Computed values

compound & symmetry & case & theory & remark & result & experiment \\
\hline
Mg2HgSSe2 & Cmc21 & - & SCAN0 & - & calculated lowest direct band-gap energy E$_{dir}$ 3.426 eV & - \\
trigonal PdAu$_2$In & P3m1 & - & DFT-r2SCAN & - & mean atomic volume 18.2 Å^3/atom & - \\
tetragonal La$_2$Cu$_4$P$_3$ & I$\bar{4}$m2 & lattice fixed to that of La$_2$Pd$_4$P$_3$ & DFT-PBEsol & - & average nearest-neighbor distance 2.523 Å; average Cu-site bond length (first coordination sphere) 2.453 Å & - \\
rhombohedral Ti$_3$Si$_4$C$_7$ & R3m & under 3 GPa & DFT-r2SCAN & - & volumetric strain -1.475 % & - \\
tetragonal Hf$_2$Co & I4/mcm & - & DFT-PBEsol & - & compression modulus 143 GPa & - \\
orthorhombic GaVO$_4$ & Cmcm & under uniaxial strain of +1.5% in the [100] direction & HSE06+BSE & - & exciton binding energy (lowest direct state) 1.101 eV; lowest dipole-allowed exciton energy 3.929 eV; index of refraction at 589 nm (excitons included) 2.156 & - \\
PtPd2Al & Fmmm & -1% uniaxial strain along [100] & r2SCAN-L & - & near-Fermi-level density of states (DOS, window half-width ≈ 0.2 eV) 0.580 states/eV per atom & - \\
tetragonal Y$_2$Ni$_5$Si$_2$ & P4/mmm & - & vdW-DF-cx & - & near-Fermi-level density of states (DOS, window half-width ≈ 0.2 eV) 0.523 states/eV per atom & - \\
rhombohedral ZnTe & R3m & - & PET-MAD-S 1.6+D3(BJ) (machine-learned potential) & - & mean atomic volume 28.0 Å^3/atom & ZnTe (F-43m): volume 28.22 Å³/atom (diffraction) \\
rhombohedral CdSnO$_3$ & R32 & lattice fixed to that of ZnSnO$_3$ & PBEsol+D3(BJ) & - & conduction-band effective mass 0.19 m_0 & - \\
zinc-blende BeS & F-43m & -1.5% biaxial strain in the (111) plane & DFT-HSE06 & - & a-axis length 4.812 Å; ρ 2.449 g/cm³; average nearest-neighbor distance 2.078 Å; shortest bond length from S to its first coordination sphere 2.078 Å; maximum distance from S to its first-shell neighbors 2.100 Å; strain along the (111) plane normal 0.567 % & unstrained BeS (cubic, F-43m): density 2.36 g/cm³ (298 K); unstrained BeS (sphalerite, F-43m): a = 4.865 Å (298 K) \\
C2F4 & P21/c & - & evGW0@r2SCAN & - & calculated bandgap 9.22 eV & - \\
orthorhombic V$_3$In & Cmcm & - & DFT-PBEsol & - & compression modulus 145 GPa & - \\
monoclinic NaNiO$_2$ & - & -1.5% equibiaxial strain in (001) & MACE-MPA-0 (machine-learned potential) & - & energy difference ΔE with respect to the unstrained lattice 4.848 meV atom⁻¹; direction-averaged in-plane stress σ$_{ip}$ (positive for tension) -5.169 GPa & - \\
hexagonal LaFe$_2$Sn & P6$_3$/mmc & - & DFT-r2SCAN & - & magnetic moment per atom 1.12 μB/atom & - \\
rock-salt InP & Fm$\bar{3}$m & - & PET-OMAD-S (machine-learned potential) & - & mean atomic volume 20.4 Å^3/atom & InP (F-43m): volume 25.03 Å³/atom (diffraction) \\
trigonal AgGaP$_2$Se$_6$ & P$\bar{3}$1c & +0.5% equibiaxial strain in (0001) & HSE06+D3 & - & a-axis length 6.403 Å; unit cell dimension c 13.62 Å; ρ 4.899 g/cm³; average nearest-neighbor distance 2.304 Å; shortest bond length from Se to its first coordination sphere 2.192 Å; maximum distance from Se to its first-shell neighbors 2.192 Å & unstrained AgGaP2Se6 (P-31c): a = 6.375, c = 13.32 Å (diffraction); unstrained AgGaP2Se6 (β, trigonal): density 5.05 g/cm³ (calculated from lattice parameters, X-ray density) \\
monoclinic NbVIr$_{10}$ & C2/m & - & PET-MAD-S 1.6 (machine-learned potential) & - & frequency of the lowest Γ-point optical mode (negative values denote imaginary frequencies) 80.84 cm^-1 & - \\
monoclinic ordered Hf$_{1.5}$Zr$_{0.5}$Ni$_2$GaSb & C2 & under uniaxial strain of -1.2% in the [001] direction & DFT-HSE06 & - & calculated lowest direct band-gap energy E$_{dir}$ 0.603 eV; energy difference ΔE with respect to the unstrained lattice 1.948 meV atom⁻¹; uniaxial stress (+ tensile, − compressive) -2.809 GPa & - \\
monoclinic Ca$_2$Cd$_3$Cu$_2$ & C2/m & - & PET-OMat-S (machine-learned potential) & without LO-TO splitting & highest Γ-point phonon frequency 175 cm^-1 & - \\
chalcopyrite CuGaSe$_2$ & I$\bar{4}$2d & -0.8% equibiaxial strain in (110) & DFT-PBEsol & - & mean atomic volume 21.5 Å^3/atom & unstrained CuGaSe2 (I-42d): volume 21.76 Å³/atom (293 K, diffraction) \\
orthorhombic AuAsS & Pca2$_1$ & +1.5% equibiaxial strain in (001) & HSE06+D3 & - & calculated lowest direct band-gap energy E$_{dir}$ 1.343 eV; energy difference ΔE with respect to the unstrained lattice 3.122 meV atom⁻¹; direction-averaged in-plane stress σ$_{ip}$ (positive for tension) 1.556 GPa & - \\
hexagonal BaAgP & P6$_3$/mmc & - & DFT-r2SCAN & - & calculated lowest direct band-gap energy E$_{dir}$ 0.677 eV & - \\
rhombohedral SrNiF$_6$ & R$\bar{3}$ & - & SCAN+rVV10 & - & formation energy from the elements -2.76 eV atom⁻¹ & - \\
monoclinic ordered In$_4$BiAs$_{0.5}$P$_{1.5}$ & Pm & - & DFT (LDA) & - & mean atomic volume 23.9 Å^3/atom & - \\
BiOF & R-3m & at 9 GPa & DFT-HSE06 & - & mean atomic volume 14.3 Å^3/atom & BiOF (P4/nmm) at ambient pressure: volume 14.57 Å³/atom (diffraction) \\
trigonal ZrO$_2$ & P3$_1$21 & - & HSEsol & - & calculated lowest direct band-gap energy E$_{dir}$ 6.175 eV & ZrO2 (monoclinic, P21/c): smallest direct gap 5.3 eV (electron energy loss spectroscopy) \\
orthorhombic VHf$_2$TaSi$_4$ & Pmmm & - & revTPSS & - & near-Fermi-level density of states (DOS, window half-width ≈ 0.2 eV) 0.500 states/eV per atom & - \\
orthorhombic CsUZrTe$_5$ & Pmma & [001]–[010] shear strain: +1.5% & TM & doubtful & magnetic moment per atom 0.23 μB/atom & - \\
RbTl2TaSe4 & I-42m & - & RPA@r2SCAN & doubtful: it includes the strain energy of another functional's geometry & formation energy from the elements -0.87 eV atom⁻¹ & - \\
tetragonal VCrIr$_6$ & P4/mmm & - & SevenNet-l3i5 (machine-learned potential) & - & stiffness matrix element C44 219.1 GPa; Poisson's ratio (Voigt–Reuss–Hill average) 0.280; longitudinal wave velocity of the polycrystalline aggregate 5.451 km/s; polycrystalline shear wave velocity 3.015 km/s; θ$_D$ from the mean sound velocity 414.4 K & - \\
cubic LaCoZn$_3$ & Pm$\bar{3}$m & under 15 GPa & optB88-vdW+SOC & doubtful & magnetic moment per atom 0.00 μB/atom & - \\